DFT results

Calculations on Ag₆InAl₂ [C2/c, no. 15] with DFT (r2SCAN) yield an occupation n_4d per Ag atom of 9.8, an occupied Ag 4d band centre relative to EF of -5.57 eV, an occupation n_5s per In atom of 1.3, an occupied In 5s band centre relative to EF of -5.98 eV, an occupation n_5p per In atom of 2.5 and an occupied In 5p band centre relative to EF of -3.65 eV. With DFT (r2SCAN), we obtain for LaAgCu₂F₈ [I4̄, no. 82] a mean atomic volume of 13.7 Å³/atom. With r²SCAN+rVV10, we obtain for TaMoSe₂S₂ [P6̄m2, no. 187] a worst-axis ρ0λ of 179 ×10⁻¹⁶ Ω m² and a spin polarisation of the current of 9 %. Calculations on sulphur [Fddd, no. 70] with r²SCAN+rVV10 shifted to the HSE06 gap yield a theoretical optical absorption onset relative to Eg of 0.47 eV, a direct absorption edge (α = 10 μm⁻¹) of 3.19 eV, an absorption coefficient at 589 nm from direct transitions of 0.00 per μm and a theoretical maximum power conversion efficiency of a 0.5 μm thick solar cell from direct absorption of 5.5 %. With r²SCAN+rVV10, we obtain for La7PtBr12 [R-3] a DOS at the Fermi level (SOC included) of 0.26 per eV per atom. Calculations on Na₃Tb₂TmS₆ [C2/m, no. 12] with DFT (r2SCAN) (remark: 4f levels left out) yield a ΔE_hull of 1 meV per atom and a ρ_calc of 4.60 g/cm^3. With DFT (r2SCAN), we obtain for Ag₂Zn₃ [C2/m, no. 12] a bulk modulus B0 of 104 GPa. With DFT (r2SCAN), we obtain for BaAuSeF [Cmme] an electron DOS mass mde of 0.94 mₑ, an effective DOS Nc (T = 300 K) of 2.3e+19 cm⁻³, an energy separation between the two lowest conduction bands of 0.51 eV, a hole effective mass of 0.46 mₑ, a hole DOS mass mdh of 1.0 mₑ and an effective density of states at the valence band edge at 300 K of 2.6e+19 cm⁻³. With DFT (r2SCAN), we obtain for Ta₂Mn [Cmcm, no. 63] a DOS at EF of 0.42 per eV per atom. With r²SCAN+rVV10, we obtain for Tl₃MnAl₂Te₆ [C2/m, no. 12] a Tl 6s PDOS at EF (states/eV/Tl atom) of 0.10, a Tl 6p PDOS at EF (states/eV/Tl atom) of 0.081, a Mn 3d PDOS at EF (states/eV/Mn atom) of 0.36, an Al 3p PDOS at EF (states/eV/Al atom) of 0.026, a Te 5s PDOS at EF (states/eV/Te atom) of 0.009 and a Te 5p PDOS at EF (states/eV/Te atom) of 0.41. With DFT (r2SCAN), we obtain for EuRuOsP₂ [I4̄m2, no. 119] a DOS at the Fermi level (SOC included) of 0.51 per eV per atom. With r²SCAN+rVV10, we obtain for C₁₄H₁₇N₅ [P1̄, no. 2] a ΔE_hull of 163 meV per atom, a cohesive energy Ec of 4.82 eV per atom and a ρ_calc of 1.39 g/cm^3. Calculations on NbMoB₂ [Pmc2₁, no. 26] with DFT (r2SCAN) yield an intensity reflection coefficient at 450 nm of 49 %, an intensity reflection coefficient at 550 nm of 51 %, an intensity reflection coefficient at 633 nm of 51 % and an intensity reflection coefficient at 650 nm of 51 %. Calculations on LaYAg₂ [P4/mmm, no. 123] with DFT (r2SCAN) yield an electric field gradient Vzz at Ag of 4.95 ×10²¹ V/m² and an Ag-site field-gradient asymmetry parameter of 0.99. With DFT (r2SCAN), we obtain for La₄Zn₇Ge₆ [C2/m, no. 12] a first-neighbor distance r(Zn–Ge) of 2.47 Å and a first-neighbor distance r(La–Ge) of 3.11 Å. Calculations on Rb₂CaUSe₄ [P2/m, no. 10] with r²SCAN+rVV10 yield an electron DOS mass mde of 3.2 mₑ, an effective DOS Nc (T = 300 K) of 1.4e+20 cm⁻³, an energy difference from the first conduction band to the next with the same spin of 0.18 eV, a separation between the spin-up and spin-down conduction band minima of 0.94 eV, a hole effective mass of 1.7 mₑ and a hole DOS mass mdh of 2.3 mₑ. With DFT (r2SCAN), we obtain for NaCdVO₄ [Cmcm, no. 63] a K/μ of 3.97, a vl of 4.44 km s⁻¹, a speed of sound (transverse waves) of 1.93 km s⁻¹, an average speed of sound of 2.18 km s⁻¹, a Debye temp. of 272 K and a lower limit of lattice thermal conductivity of 0.81 W/mK. Calculations on CeCuOS [P4/nmm, no. 129] with DFT (r2SCAN) yield a width of the fully spin-polarized energy window below the VBM of 1.31 eV and a CBM offset between the two spin channels of 0.39 eV. Calculations on SmZnTl [P63/mmc] with DFT (r2SCAN) yield a mean atomic volume of 23.9 Å³/atom. With hybrid DFT (HSE06), we obtain for Bi₂OS₂ [P4/nmm, no. 129] a theoretical minimum direct band gap of 1.28 eV, a theoretical band gap with SOC of 0.65 eV and a theoretical lowest direct bandgap including spin-orbit interaction of 0.65 eV. When it is measured, the band gap is 0.99 eV (tetragonal layered, CeOBiS2 type, powder, diffuse reflectance). Calculations on RbBi [P2₁/c, no. 14] with r²SCAN+rVV10 yield an elastic constant C44 of 5.8 GPa, an elastic constant C55 of 7.0 GPa, an elastic constant C66 of 4.7 GPa, an elastic constant C15 of 3.4 GPa, an elastic constant C25 of -1.3 GPa and an elastic constant C35 of -5.3 GPa. With DFT (r2SCAN), we obtain for Co8RhS8 [Fm-3m] a Co 3d PDOS at EF (states/eV/Co atom) of 0.45, a Rh 4d PDOS at EF (states/eV/Rh atom) of 0.047 and a S 3p PDOS at EF (states/eV/S atom) of 0.095. Calculations on C₁₄H₁₃ClO₄ [P1̄, no. 2] with r²SCAN+SOC yield a spin-splitting energy ΔE (VB) of 0.00 meV, a valence-band linear Rashba/Dresselhaus spin-splitting coefficient of 0.00 eV Å, a SOC-induced conduction-band spin splitting of 0.00 meV and a k-linear conduction-band spin-splitting coefficient of 0.00 eV Å. With DFT (r2SCAN), we obtain for Sr₂PtAu₃In₄ [P4̄m2, no. 115] a mean Bader atomic volume of strontium of 20.4 Å3, a mean Bader atomic volume of platinum of 27.7 Å3, a mean Bader atomic volume of gold of 29.9 Å3 and a mean Bader atomic volume of indium of 22.2 Å3. Calculations on Tm₄Ir₇Ge₆ [Im3̄m, no. 229] with DFT (r2SCAN) yield an occupation n_5d per Tm atom of 2.2, an occupied Tm 5d band centre relative to EF of -3.65 eV, an occupation n_5d per Ir atom of 8.0, an occupied Ir 5d band centre relative to EF of -3.07 eV, an occupation n_4s per Ge atom of 1.3 and an occupied Ge 4s band centre relative to EF of -9.55 eV. With DFT (r2SCAN), we obtain for TiNi₄Ge [C2/m, no. 12] an electric field gradient Vzz at Ti of -1.82 ×10²¹ V/m², a Ti-site field-gradient asymmetry parameter of 0.53, an unsigned quadrupole coupling constant (QCC) of Ti of 10.9 MHz, a highest Ti NQR frequency of 2.26 MHz, an electric field gradient Vzz at Ge of -5.91 ×10²¹ V/m² and a Ge-site field-gradient asymmetry parameter of 0.24. Calculations on Tl₃Ca₂HgF₉ [P3̄m1, no. 164] with DFT (r2SCAN) yield a first-neighbor distance r(Ca–F) of 2.20 Å, a first-neighbor distance r(Hg–F) of 2.28 Å and a first-neighbor distance r(Tl–F) of 2.94 Å. Calculations on Tl₂SnCl₄F₂ [C2/m, no. 12] with r²SCAN+rVV10 shifted to the HSE06 gap yield a long-wavelength limit of the optical refractive index n∞ of 1.89, an electronic part of the relative permittivity (εel) of 3.58, a real part of the complex refractive index at 589 nm of 1.93, a long-wavelength birefringence of 0.029, a 589 nm birefringence of 0.030 and a Vd of 30. With DFT (r2SCAN), we obtain for Ce₂N₂S [P3̄m1, no. 164] a first-neighbor distance r(Ce–N) of 2.29 Å and a first-neighbor distance r(Ce–S) of 2.98 Å. Calculations on C18H24CuN12O10V2 [P-1] with r²SCAN+rVV10 yield an occupation n_2p per O atom of 4.4, a VBM-referenced center of mass of the occupied O 2p partial DOS of -3.71 eV, an occupation n_2p per N atom of 3.6, a VBM-referenced center of mass of the occupied N 2p partial DOS of -5.87 eV, an occupation n_1s per H atom of 0.6 and a VBM-referenced center of mass of the occupied H 1s partial DOS of -7.52 eV. Calculations on SrYAuSe₂S [Cmcm, no. 63] with DFT (r2SCAN) yield an electric field gradient Vzz at Se of 18.4 ×10²¹ V/m², a Se-site field-gradient asymmetry parameter of 0.04, an electric field gradient Vzz at S of -6.10 ×10²¹ V/m², a S-site field-gradient asymmetry parameter of 0.72, an unsigned quadrupole coupling constant (QCC) of S of 10.2 MHz and a highest S NQR frequency of 5.55 MHz. With DFT (r2SCAN), we obtain for CeRhC₂ [P4₃, no. 78] an E_f of -0.42 eV per atom.